First-principles data

Calculations on IrTe2 (space group P-3m1) with r²SCAN+rVV10 yield a plasma frequency of 5.02 eV, a rms Fermi velocity of 6.44 ×10⁵ m/s, a resistivity times mean free path of 13.4 ×10⁻¹⁶ Ω m², a lowest plasma frequency of 3.97 eV, a highest plasma frequency of 5.47 eV and a resistivity times mean free path along best axis of 11.3 ×10⁻¹⁶ Ω m². Measurements on IrTe2 (P-3m1) find a plasma energy of 4.84 eV (roughly, in the basal plane, at 300 K, by optical reflectance, on a single crystal).

With r²SCAN, we obtain for rubidium metaphosphate (space group P21/c, monoclinic) an elastic constant (C44) of 9.7 GPa, an elastic constant (C55) of 6.9 GPa, an elastic constant (C66) of 24.7 GPa, an elastic constant (C15) of -3.5 GPa, an elastic constant (C25) of 2.0 GPa and an elastic constant (C35) of -3.0 GPa.